intermetallic RhNi3Pd2 (P4/mmm) by MACE-MPA-0 (machine-learned potential) => volume 13.1 Å³ per atom
intermetallic CuPtAgAl (F-43m) by r2SCAN => volume 14.6 Å³ per atom
Kr (Im-3m) by r2SCAN+D3(BJ) => volume 47.5 Å³ per atom
AgInOS (P21/c) by LDA => volume 18.6 Å³ per atom
body-centered cubic Pd by BEEF-vdW => volume 15.9 Å³ per atom; vs expt.: Pd (Fm-3m): volume = 14.71 Å³/atom (diffraction)
intermetallic Pd3Ag6Sn2Bi (P3m1) by r2SCAN+rVV10 => volume 18.2 Å³ per atom
intermetallic AgIrPt4Al8 (P2/m) by optPBE-vdW => volume 16.0 Å³ per atom
Y4Hf2As5P (Cm), +1.2% uniaxial strain along [010] by PBEsol => volume 21.8 Å³ per atom
Zr4Si2CN (P-3m1) by r2SCAN+D3(BJ)-ATM => volume 15.7 Å³ per atom
SrAg2Te2 (strontium silver telluride) (P-3m1) by HSE06 => volume 29.6 Å³ per atom
C4H4FN3O (P21/c), at 2 GPa by HSE06+D3 => volume 8.6 Å³ per atom; vs expt.: C4H4FN3O (P21/c) at ambient pressure: volume = 9.46 Å³/atom (150 K, diffraction)
Pt4Ni5 (I4/m) by PBEsol => volume 12.8 Å³ per atom
intermetallic Nb4W2CoCu (R-3m) by HSE06 => volume 16.0 Å³ per atom
BaGeS2O8 (R-3m) by MACE-MPA-0 (machine-learned potential) => volume 13.6 Å³ per atom
Cd2SiGeP3Sb (P1) by HSE06 => volume 23.9 Å³ per atom
Sc4Ga3Ge (Pmm2) by PBEsol => volume 19.3 Å³ per atom
C8H8N2O2 (C2/c), at 3 GPa by r2SCAN+D4 => volume 7.8 Å³ per atom; vs expt.: C8H8N2O2 (C2/c) at ambient pressure: volume = 9.64 Å³/atom (173 K, diffraction)
C4H7BrINS2 (Cc) by PET-MAD-S 1.6+D3(BJ) (machine-learned potential) => volume 13.9 Å³ per atom; vs expt.: volume = 14.56 Å³/atom (293 K, diffraction)
Li4SiGeS6 (P1) by PBEsol => volume 19.5 Å³ per atom
PbSb2O6 (P-31m), at 7.5 GPa by PET-OMAD-S (machine-learned potential) => volume 13.7 Å³ per atom; vs expt.: PbSb2O6 (P-31m) at ambient pressure: volume = 14.54 Å³/atom (diffraction)
Ba3Sc2Cu2O5S2 (I4/mmm) by r2SCAN => volume 16.7 Å³ per atom
FeTi2Si2 (iron titanium silicide) (C2/m), -1% biaxial strain in the (001) plane by PET-OMat-S (machine-learned potential) => volume 13.9 Å³ per atom
Mg2Y6N (Fm-3m), -1.6% biaxial strain in the (001) plane by PBEsol => volume 25.3 Å³ per atom
ordered In0.25Al0.75P (Amm2) by PET-OMat-S (machine-learned potential) => volume 22.1 Å³ per atom
intermetallic TiVRh (P2/c) by HSE06 => volume 14.3 Å³ per atom
HgMg4Se2Te3 (R3m) by PBEsol => volume 30.7 Å³ per atom
intermetallic V5Au7 (C2/m) by PET-OMat-S (machine-learned potential) => volume 16.0 Å³ per atom
La3GeN (Pm-3m) by PET-OMat-S (machine-learned potential) => volume 25.4 Å³ per atom
K2MoOCl5 (I4mm) by PBEsol => volume 25.1 Å³ per atom; vs expt.: K2MoOCl5 (Pnma): volume = 25.21 Å³/atom (diffraction)
beta-Li3TaO4 (C2/c), at 10 GPa by r2SCAN => volume 8.6 Å³ per atom; vs expt.: Li3TaO4 (C2/c) at ambient pressure: volume = 9.43 Å³/atom (293 K, diffraction)
intermetallic Ru3NiAl4 (Cmmm) by MACE-MPA-0 (machine-learned potential) => volume 13.3 Å³ per atom
MgCdZn2S4 (magnesium cadmium zinc sulfide) (I-42m), +1.5% biaxial strain in the (001) plane by HSE06 => volume 22.2 Å³ per atom